Calculated properties

Q: What does QSGW give for ZnAs (Pbca) (on the r2SCAN structure)?
A: The calculated band gap is 1.00 eV.
Measurements on ZnAs (Pbca) find a band gap of 0.9 eV (diffuse reflectance).

Task: estimate the HSE06+D3 result for Tl2SeO4 (Pnma) (remark: D3 may have made this false).
Answer: calculated band gap 4.92 eV

Task: estimate the PBE0 result for Tl2SnS3 (C2/m).
Answer: calculated band gap 2.36 eV
Experimentally, Tl2SnS3 (C2/m) has a band gap of 1.44 eV (monoclinic).

Q: What does HSE06 give for chalcopyrite silver gallium selenide (I-42d, #122) (geometry: r2SCAN)?
A: The calculated band gap is 1.40 eV.
When it is measured, the band gap is 1.8 eV (chalcopyrite, 298 K).